Calculations on hexagonal UCo₃B₂ (space group P6/mmm) with DFT-PBE yield a volume of 11 Å³ per atom. Experimentally, it has a volume of 10.89 Å³/atom (diffraction). Calculations on rock-salt MnTe with r2SCAN+rVV10 yield a density of 6.23 g/cm³, an energy above competing phases of 45 meV/atom and a cohesive energy of 3.49 eV/atom. In experiments on MnTe (P63/mmc), the cohesive energy is 585 kJ/mol (heats of formation). In experiments on MnTe (hexagonal, P63/mmc), the density is 6 g/cm³ (298 K). Calculations on orthorhombic VNiB (space group Cmcm) with DFT (r2SCAN) yield a magnetic moment of 0.0 μB per atom. With DFT (r2SCAN), we obtain for cubic LiTaIrIn (space group F-43m) a magnetic moment of 0.0 μB per atom. With DFT-PBE, we obtain for monoclinic Ba₂EuI₄Cl₂ (space group Cc) a volume of 47 Å³ per atom. Calculations on monoclinic CrTiF₅ (space group C2/m) with DFT-PBE yield a largest atomic moment of 3.01 μB, a magnetisation of 0.00 T, a size of the spin polarisation at Fermi level of 0.0 % and a lead of parallel spins over the best other order of -2 meV per magnetic atom. In experiments on CrTiF5 (phase not stated), the saturation moment per atom is 0.243 μB (4.2 K). Calculations on orthorhombic K₂C₂ (space group Pnma) with DFT (r2SCAN) yield an energy above competing phases of 180 meV/atom. With r2SCAN+U, we obtain for Na4FeO5 (space group C2/m) a volume of 11 Å³ per atom. With PET-MAD, we obtain for tetragonal ThNi₈BeSi₄ (space group I4/mcm) (temperature: 1600) a mean linear thermal expansion from 300 K to 1600 K in dynamics under a universal potential of 14.2 10⁻⁶/K and a largest less least expansion among the cell's axes, from 300 K to 1600 K, in dynamics under a universal potential of 3.2 10⁻⁶/K. With DFT (r2SCAN), we obtain for BiPd4Te3 (space group P-6m2) a formation energy of -0.4 eV per atom. Calculations on Na2MgBeF6 (space group Fm-3m) with DFT (r2SCAN) yield a formation energy of -3.3 eV per atom. Calculations on orthorhombic PbSO₄ (space group Cmcm) with DD-r2SCANH with spin-orbit coupling yield a computed band gap of 6.7 eV. Calculations on monoclinic CsCoO₂ (space group P2₁) with r2SCAN+U yield a largest atomic moment of 2.69 μB, a magnetisation of 0.00 T and a lead of parallel spins over the best other order of -180.1 meV per magnetic atom. In experiments on CsCoO2 (Cmce), the ordered moment is 2.628 μB (for Co, 300 K, neutron powder diffraction). Calculations on Mg2HgF6 (space group P-31m) with hybrid DFT (HSE06) yield a computed least direct gap of 5.75 eV, a density of 5.21 g/cm³ and an energy above competing phases of 16 meV/atom. With DFT (r2SCAN), we obtain for orthorhombic WRe₂B₆ (space group Cmcm) a magnetic moment of 0.0 μB per atom. Calculations on KNiCrF6 (space group P4mm) with r2SCAN+U yield a largest atomic moment of 2.34 μB, a magnetisation of 0.00 T and a lead of parallel spins over the best other order of -26 meV per magnetic atom.